## AgTaS2 (P63/mmc)
HSE06 results
calculated least direct gap: 0.73 eV
density: 8.37 g/cm³
energy above competing phases: 99 meV/atom

## lithium metaborate (R3)
r²SCANh results
calculated least direct gap: 6.83 eV
density: 1.87 g/cm³
energy above competing phases: 83 meV/atom
measured: LiBO2 (P21/c): optical gap 7.56 eV (vacuum-UV transmission cutoff), density 2.18 g/cm³

## LiIn2PS2 (I-4m2)
r²SCAN+rVV10 results
calculated least direct gap: 1.66 eV

## CoTiF6 (R-3)
r2SCAN results
calculated least direct gap: 1.67 eV

## RaTiO3 (R-3)
r²SCANh results
calculated least direct gap: 4.66 eV
density: 7.17 g/cm³

## CsBi2ClF6 (P-3m1)
HSE06 results
calculated least direct gap: 5.87 eV

## La2Mn3O9 (P-3m1)
r2SCAN results
calculated least direct gap: 1.08 eV

## BaZn(OH)4 (P4bm)
r²SCAN+rVV10 results
calculated least direct gap: 3.82 eV

## Na2CdH4 (Fddd)
PBE results
calculated least direct gap: 3.54 eV

## AgBiOS (P4/nmm)
HSE06 results
calculated least direct gap: 1.70 eV

## caesium hexafluorophosphate (P6_3/mmc)
r²SCAN0 results
calculated least direct gap: 11.35 eV
density: 3.44 g/cm³
energy above competing phases: -245 meV/atom

## Se3Br2 (C2/m)
rev-vdW-DF2 results
calculated least direct gap: 1.22 eV

## Na7Re2N7 (P-1)
HSE06 results
calculated least direct gap: 2.72 eV

## Tl5Te2I (I4/mcm)
r2SCAN results
calculated least direct gap: 0.79 eV

## Kochi's catalyst (C2/m)
HSE06 results
calculated least direct gap: 3.07 eV

## AgAu3Se2 (R-3m)
HSE06 results
calculated least direct gap: 3.62 eV
density: 4.05 g/cm³

## CrW2O6 (Cm)
r²SCAN+U results
calculated least direct gap: 0.69 eV

## Ba3Er2O6 (Cmce)
HSE06 results
remark: 4f levels left out
calculated least direct gap: 3.98 eV

## silver tetrachloroaurate (C2/c)
HSE06 results
calculated least direct gap: 2.13 eV

## Cs2LuInF6 (Fm-3m)
HSE06 results
calculated least direct gap: 5.07 eV

## Cu2MnBr4 (I-42m)
r²SCAN+U+rVV10 results
calculated least direct gap: 1.82 eV

## Bi3O4I (P4/mmm)
HSE06 results
calculated least direct gap: 2.75 eV

## K2PdS2 (Immm)
HSE06+D3 results
calculated least direct gap: 2.91 eV
density: 3.65 g/cm³

## K3CoF6 (C2/m)
r²SCAN+U results
calculated least direct gap: 2.36 eV